{"formula": "cubic HfPt₃", "sg": "Pm3̄m, no. 221", "case": "constrained to the CrPt₃ lattice", "xc": "HSE12s", "theoretical bandgap energy [eV]": 0.00}
{"formula": "C4H4N6S2", "sg": "C2/c", "xc": "r²SCAN+rVV10", "average volume per atom [Å^3/atom]": 11.2, "experiment": "volume = 11.82 Å³/atom (293 K, diffraction)"}
{"formula": "wurtzite LiBr", "sg": "P6₃mc, no. 186", "xc": "DFT (r2SCAN)", "average volume per atom [Å^3/atom]": 25.3, "experiment": "LiBr (Fm-3m): volume = 20.81 Å³/atom (diffraction)"}
{"formula": "orthorhombic Zr₄IrRhCo₂", "sg": "Amm2, no. 38", "xc": "MACE-MPA-0 (machine-learned potential)", "average volume per atom [Å^3/atom]": 17.6}